First-principles data

[DFT-PBE] LaB₂C₂ [P4/mbm, #127], biaxial ε_∥ = +2%, (001) plane: mean density of states in a window of roughly ±0.2 eV centred on E_F = 0.213 states/eV per atom, energy relative to the unstrained structure = 15.63 meV atom⁻¹, mean in-plane stress (negative in compression) = 10.54 GPa
[DFT-PBE] HfVO4 [I-4m2]: mean density of states in a window of roughly ±0.2 eV centred on E_F = 0.565 states/eV per atom, electron spin polarization in an energy window around E_F = 97.57 %, maximum site-projected spin moment = 1.014 μB
[LAK] W: mean density of states in a window of roughly ±0.2 eV centred on E_F = 0.331 states/eV per atom, mean Fermi velocity ⟨v_F⟩ = 8.590 10⁵ m/s
[vdW-DF] CuBaP [P6₃/mmc, #194], under uniaxial strain of +1% in the [0001] direction, other dimensions fixed: mean density of states in a window of roughly ±0.2 eV centred on E_F = 0.077 states/eV per atom, energy relative to the unstrained structure = 0.805 meV atom⁻¹, tension-positive uniaxial stress = 0.848 GPa
[DFT-PBEsol] Al₂Pt [P4/mmm, #123]: mean density of states in a window of roughly ±0.2 eV centred on E_F = 0.426 states/eV per atom, G_H = 46.68 GPa, modulus of elasticity (Hill average) = 125.5 GPa, elastic stiffness c11 = 232.7 GPa, elastic stiffness c12 = 38.12 GPa, elastic stiffness c13 = 125.0 GPa
[AM05] L12 NiFe₃, at p = 3 GPa: mean density of states in a window of roughly ±0.2 eV centred on E_F = 1.478 states/eV per atom, mean Fermi velocity ⟨v_F⟩ = 2.337 10⁵ m/s, electron spin polarization in an energy window around E_F = 23.54 %, maximum site-projected spin moment = 1.726 μB
[SCAN] MnB2 [P6/mmm], +2.25% shear strain between [11-20] and [0001] (remark: not the ground state): mean density of states in a window of roughly ±0.2 eV centred on E_F = 0.377 states/eV per atom, mean Fermi velocity ⟨v_F⟩ = 4.251 10⁵ m/s, electron spin polarization in an energy window around E_F = 5.38 %, maximum site-projected spin moment = 2.174 μB; vs experimental value: unstrained MnB2 (P6/mmm): ordered moment = 2.6 μB (powder, for Mn, neutron diffraction)
[DFT-PBE] MoAg [Cmmm], +2% biaxial strain in the (100) plane, other dimensions held: mean density of states in a window of roughly ±0.2 eV centred on E_F = 0.756 states/eV per atom, mean Fermi velocity ⟨v_F⟩ = 5.211 10⁵ m/s, energy relative to the unstrained structure = 12.32 meV atom⁻¹, mean in-plane stress (negative in compression) = 5.954 GPa
[DFT-PBE] CsCl-type ZnAu, biaxial ε_∥ = +1%, (001) plane: mean density of states in a window of roughly ±0.2 eV centred on E_F = 0.244 states/eV per atom, mean Fermi velocity ⟨v_F⟩ = 14.54 10⁵ m/s, energy relative to the unstrained structure = -1.049 meV atom⁻¹, mean in-plane stress (negative in compression) = -0.140 GPa
[DFT-PBEsol] HgAg₃ [Pm-3m, #221]: mean density of states in a window of roughly ±0.2 eV centred on E_F = 0.257 states/eV per atom, mean Fermi velocity ⟨v_F⟩ = 13.21 10⁵ m/s, G_H = 28.14 GPa, modulus of elasticity (Hill average) = 77.77 GPa, elastic stiffness c11 = 129.8 GPa, elastic stiffness c12 = 99.75 GPa
[DFT-r2SCAN] Pb2ZrNbO6 [P4/mmm], at 12 GPa: mean density of states in a window of roughly ±0.2 eV centred on E_F = 0.412 states/eV per atom
[DFT-PBEsol] Pd₂GeSi [P2₁/m, #11], biaxial ε_∥ = +1.5%, (010) plane: mean density of states in a window of roughly ±0.2 eV centred on E_F = 0.274 states/eV per atom, energy relative to the unstrained structure = 1.528 meV atom⁻¹, mean in-plane stress (negative in compression) = 1.092 GPa